DFT results

When tetragonal ZnGa2SiAs4 (I-42m) is calculated with r2SCAN, the static permittivity that screens a point charge is 13.1. When rhombohedral Sn3Si2O(PO4)6 (R-3) is calculated with r2SCAN, the calculated band gap is 5.0 eV. We ran r2SCAN+U on triclinic W9PoO30 (P1) and found that its bulk modulus is 52 GPa. We ran PBEsol on Zr5Al4 (P63/mcm) and found that its formation energy is -0.4 eV per atom. As measured, it has a formation enthalpy of -468 kJ/mol (Knudsen effusion). We ran HSE06 on orthorhombic LaYO3 (lanthanum yttrium oxide) (Ibca) and found that its formation energy is -3.6 eV per atom. We ran r2SCAN on hexagonal W2RuN (P6_3/mmc) and found that its formation energy is -0.1 eV per atom. We ran optB86b-vdW, with faces that a learned potential relaxed and DFT didn't on orthorhombic NbTe2 (niobium ditelluride) (Cmcm) and found that its formation energy of a 5 nm particle, from slabs that a learned potential relaxed and DFT didn't is -0.284 eV per atom. When ScZr5Ru8Bi2 (P4/mmm) is calculated with r2SCAN+rVV10, the volume is 17 Å³ per atom. We ran r2SCAN+rVV10 on Ag2In2GeSe6 (Cc) and found that its formation energy is -0.4 eV per atom. We ran PBEsol on orthorhombic HfGeSi (Cmcm) and found that its shear modulus is 88 GPa and its Young's modulus is 215 GPa. We ran r2SCAN+U on monoclinic Ba2Cu(AsO4)2 (C2/m) and found that its largest atomic moment is 0.71 μB, its magnetisation is 0.00 T and its lead of parallel spins over the best other order is -10 meV per magnetic atom. We ran r2SCAN on hexagonal WN2 (tungsten dinitride) (P-6m2) and found that its formation energy is -0.4 eV per atom. We ran r2SCAN on Ta2WAu (Fm-3m) and found that its formation energy is 0.1 eV per atom. When trigonal SrCuMgGaS4 (P3_1) is calculated with HSE06, the calculated least direct gap is 3.16 eV. We ran r2SCAN on a (116) slab of tetragonal Sr3Al10Si2 (I4/mmm) and found that its work function is 3.8 eV. We ran r2SCAN on monoclinic MnNb11As2Te14 (Pm) and found that its formation energy is -0.6 eV per atom.